Computed values

Calculations on Mg$_6$SeS$_2$Te$_3$ [P31m, trigonal] (+1% equibiaxial strain in (0001)) with TASK yield a theoretical smallest valence-to-conduction band gap at the same k-point of 3.871 eV.

With HSE, we obtain for Sc$_2$CoIn$_8$ [P4/mmm, tetragonal] a C33 of 123.4 GPa, a C44 of 26.35 GPa, a Hill-averaged Poisson ratio of 0.305, a speed of sound (longitudinal, polycrystalline) of 3.937 km s⁻¹, a speed of sound (shear waves, polycrystal) of 2.084 km s⁻¹ and a Debye temperature derived from elastic moduli of 249.2 K.

Calculations on SrLaSn$_4$ [P2/m, monoclinic] with WC yield a volume of 30.9 Å3/atom.

With PBEsol+DMFT, we obtain for CaMnRhP$_2$ [I$\bar{4}$m2, tetragonal] a largest lasting magnetic moment of any d shell in the paramagnetic regime of 0.454 μ_B, an instantaneous d-shell moment (maximum over sites) of 1.971 μ_B and an effective mass enhancement of 1.371.

Calculations on BaCd$_3$O$_4$ [Cmmm, orthorhombic] with vdW-DF2 yield an E$_{form}$ of -1.70 eV atom⁻¹.

With DFT-LDA, we obtain for Hf$_6$ZnBi$_2$ [P$\bar{6}$2m, hexagonal] (remark: doubtful: it includes the strain energy of another functional's geometry) an E$_{form}$ of -0.21 eV atom⁻¹.

With PET-OMat-S (machine-learned potential), we obtain for Mn$_2$Fe$_3$AlS$_8$ [R$\bar{3}$m, rhombohedral] a C44 of 34.50 GPa, a Hill-averaged Poisson ratio of 0.321, a speed of sound (longitudinal, polycrystalline) of 5.492 km s⁻¹, a speed of sound (shear waves, polycrystal) of 2.820 km s⁻¹ and a Debye temperature derived from elastic moduli of 367.5 K.

With GGA-PBEsol, we obtain for Li$_4$Co$_7$O$_{16}$ [P2$_1$, monoclinic] a Hill-averaged shear modulus G$_H$ of 50.77 GPa, an E$_{VRH}$ of 133.0 GPa, a largest atomic spin magnetic moment of 2.535 μ_B, a Hill-averaged Poisson ratio of 0.309, a speed of sound (longitudinal, polycrystalline) of 6.364 km s⁻¹ and a speed of sound (shear waves, polycrystal) of 3.343 km s⁻¹.

With MACE-MPA-0 (machine-learned potential), we obtain for InSn$_2$ [I4/mmm, tetragonal] (remark: doubtful: it relaxed to a cell whose proportions differ from the given one's by over 8%) a C44 of 11.44 GPa, a Hill-averaged Poisson ratio of 0.430, a speed of sound (longitudinal, polycrystalline) of 2.574 km s⁻¹, a speed of sound (shear waves, polycrystal) of 0.903 km s⁻¹ and a Debye temperature derived from elastic moduli of 101.1 K.

With r²SCAN, we obtain for YAgO$_2$ [P6$_3$/mmc, hexagonal] a volume of 16.5 Å3/atom.

With DFT-LDA, we obtain for FeRh$_4$ZnIn$_2$ [P4/mmm, tetragonal] (remark: doubtful: it includes the strain energy of another functional's geometry) an E$_{form}$ of -0.32 eV atom⁻¹.

Calculations on TiTaCo$_4$Ni$_2$ [Pmm2, orthorhombic] (in the TiTaCo$_4$Pt$_2$ lattice) with DFT-LDA yield a theoretical E$_{gap}$ of 0.00 eV.

Calculations on CsGeSb [P63mc] with r²SCAN yield a Debye temperature derived from elastic moduli of 184.5 K.

With r²SCAN+D3(BJ), we obtain for 3R-Ta$_2$CS$_2$ (+3% equibiaxial strain in (0001)) an ε$_{zz}$ (z normal to the (0001) plane) of -1.980 %.

With MGGAC, we obtain for MgSnH$_6$ [P312, trigonal] a harmonic average of the effective mass of holes over crystal directions of 0.960 m_0.

As measured, unstrained Ti3Ir (Pm-3n) has a volume of 15.71 Å³/atom (diffraction). Calculations on A15 Ti$_3$Ir (uniaxially strained by +1.5% along [110]) with HSE yield a volume of 15.5 Å3/atom.

Calculations on Cu$_2$Cr$_3$TaS$_8$ [R$\bar{3}$m, rhombohedral] with r²SCAN (remark: not the ground state) yield an a-axis lattice constant of 7.085 angstrom, a unit-cell parameter c of 16.98 angstrom, a calculated density of 4.862 g/cm³ and a mean nearest-neighbour (NN) spacing of 2.304 angstrom.

Calculations on SnHfMoSe$_6$ [P3m1, trigonal] with rVV10 yield a volume of 24.7 Å3/atom.

Calculations on Nb3WPt8 [Immm] with r²SCAN yield a theoretical E$_{gap}$ of 0.00 eV.

Calculations on hexagonal ZrO [P-62m] (at 20 GPa) with r²SCAN yield a density of states within about 0.2 eV of the Fermi energy of 0.023 states/eV per atom.

Calculations on AuAsSe [P2$_1$/m, monoclinic] (at 6 GPa) with GGA-PBEsol (remark: doubtful) yield a density of states within about 0.2 eV of the Fermi energy of 0.335 states/eV per atom.

Calculations on MgCdHg$_2$Te$_4$ [R3m, rhombohedral] with r²SCAN yield a volume of 35.0 Å3/atom.

With GGA-PBEsol, we obtain for Y$_2$Cu$_2$In [P4/mbm, tetragonal] (uniaxially strained by +0.8% along [110]) a volume of 20.5 Å3/atom.

Calculations on Sr$_6$IrO [P$\bar{3}$1m, trigonal] (uniaxially strained by -0.8% along [0001]) with GGA-PBEsol yield a density of states within about 0.2 eV of the Fermi energy of 0.653 states/eV per atom, a strain energy per atom of 0.428 meV per atom and a uniaxial stress (tension positive) of -0.466 GPa.